Computed values

r2SCAN+D4 run on (10-10)-oriented WZ aluminum arsenide surface, thickness t = 17.4 Å finished: electron affinity = 3.72 eV [lab value: AlAs (F-43m): electron affinity 3.5 eV (approximate value)]
LDA run on trigonal WVS2Te2 (P3m1), Br on the Te site (next to 3 V), substituted fraction x = 1/8 finished: net spin moment of the cell = 0.755 μB, largest spin moment on one atom = 0.173 μB
revPBE+D3(BJ) run on (11-20)-oriented rhombohedral LaLuCO surface (R3m), thickness t = 7.1 Å (remark: doubtful: it includes the strain energy of another functional's geometry) finished: surface energy = 1.79 J/m²
PBEsol run on (11-20)-oriented wurtzite tin carbide surface, H-capped slab of thickness 7.1 Å finished: ionization potential = 4.77 eV
PW91 run on (110)-oriented cubic double perovskite Ba2CaMoO6 surface, thickness t = 8.8 Å finished: ionization potential = 4.88 eV
HSE06 run on Bi5Sb3S6Se6, two-dimensional structure (remark: doubtful: it includes the strain energy of another functional's geometry) finished: energy of mixing from Bi4S3Se3 and Sb4S3Se3 as such sheets = 3.798 meV/atom
PBEsol run on orthorhombic ScPb2TaO6 (Amm2), Bi on the Pb site, substituted fraction x = 1/6 finished: substitution energy = 1.48 eV
LDA run on 2H-molybdenum diselenide (P6_3/mmc), In on the Mo site, In doping level: 12.5% finished: computed widest gap near the Fermi level = 0.445 eV, computed gap between filled and empty levels = 0.000 eV [lab value: undoped MoSe2 (P63/mmc): band gap 1.09 eV (indirect)]
PBE run on orthorhombic Cu2SeSO8 (Amm2) finished: density = 4.146 g/cm³, mean distance to the nearest neighbour = 1.645 Å, lattice constant a = 6.699 Å, lattice constant b = 5.473 Å, lattice constant c = 8.000 Å, mean distance from Cu to its 6 nearest neighbours = 2.134 Å
PBE run on (11-20)-oriented rhombohedral Sc2CSe surface (R3m), thickness t = 11.4 Å finished: surface energy = 0.10 J/m²
PBEsol run on lead(II) sulfite (PbSO3), two-dimensional structure finished: ionization potential = 5.76 eV
LDA run on rhombohedral GeCrTe3 (R-3), two-dimensional structure, 1L finished: mean electron mass = 0.68 electron masses
HSE06 run on orthorhombic SrTe2O6 (Cmcm) finished: computed band gap = 3.26 eV
PBEsol+D3 run on GeP, sheet finished: ionization potential = 5.59 eV
MACE-MPA-0 (machine-learned potential) run on hexagonal YZrCo6B4 (P6/mmm) finished: elastic Debye temperature = 596.6 K
AM05 run on Sn2GeSi5 (P1) finished: energy of formation = 0.10 eV per atom
PBE run on rutile-type ZrO2 (P42/mnm), (001) surface, 4.8 Å film finished: ionization potential = 4.43 eV
PBE+rVV10L run on CoSbO4 (Imma), (110) surface, 6.3 Å film finished: electron affinity = 5.18 eV
r2SCAN run on (110)-oriented orthorhombic CoNiGeSi surface (Pmm2), thickness t = 4.4 Å (remark: doubtful: the cells may differ in a second way, such as a distortion that only some of them made, so their differences needn't come from the stated change) finished: distance between the film's outermost nuclei = 2.659 Å
PBE run on rhombohedral LiMgH3 (R3c) finished: volume = 9.5 Å³ per atom
LDA run on K2PdBr3Cl (Amm2) (remark: doubtful: it includes the strain energy of another functional's geometry) finished: energy of mixing from K2PdBr4 and K2PdCl4 in the P4/mmm structure = 0.636 meV/atom
PBEsol run on rhombohedral AuAgI2 (R3m) (remark: doubtful: the gap is so narrow that the bands may be crossed or inverted) finished: computed smallest direct gap = 0.131 eV
PBE run on LiSi2N3 (Cmc21), Ga substituting for Si, 1 in 12 finished: substitution energy = 3.83 eV
rev-vdW-DF2 run on hexagonal Pd3Zn (P6_3/mmc), neutral Zn vacancy, supercell of 24 atoms (remark: doubtful) finished: density of states within about 0.4 eV of the Fermi level = 0.912 states/eV per atom
r2SCAN run on MgO (Fm-3m), (001) surface, 4.2 Å film finished: electron affinity = 1.47 eV [lab value: MgO (Fm-3m): electron affinity 1 eV]
PBE run on tetragonal zinc gallate (ZnGa2O4) (I4_1/amd), N on the O site, substituted fraction x = 1/16 finished: lattice constant a = 5.985 Å, lattice constant c = 8.498 Å, mean distance from the doped site to its 4 nearest neighbours = 2.007 Å, change in volume per atom = 0.386 %
PBE run on (001)-oriented tetragonal MnAu2 surface (I4/mmm), thickness t = 13.0 Å finished: net moment = 1.39 μB per atom
MACE-MPA-0 (machine-learned potential) run on NaCdGa2 (Fm-3m) finished: Poisson's ratio (Hill average) = 0.374
LAK run on cubic Cs12Bi3Sb (Pm-3m) (remark: doubtful: the cell and its end members may not have kept one structure) finished: energy of mixing from Cs3Sb and Cs3Bi in the Fm-3m structure = 0.893 meV/atom
PBEsol run on ReMoW2S8, neutral S vacancy (next to 1 Mo, 1 Re and 1 W) in a sheet, supercell of 36 atoms finished: height between the outermost atoms = 3.191 Å, mean outward shift of the defect site's first shell of neighbours = -0.013 Å, largest shift of a host atom = 0.186 Å
AM05 run on diamond cubic Si (Fd-3m) finished: volume = 20.1 Å³ per atom [lab value: volume 20.02 Å³/atom (298 K, diffraction)]
vdW-DF2 run on (001)-oriented FeSi-type osmium monosilicide surface (P2_13), thickness t = 4.8 Å (remark: doubtful: it includes the strain energy of another functional's geometry) finished: surface energy = 1.93 J/m²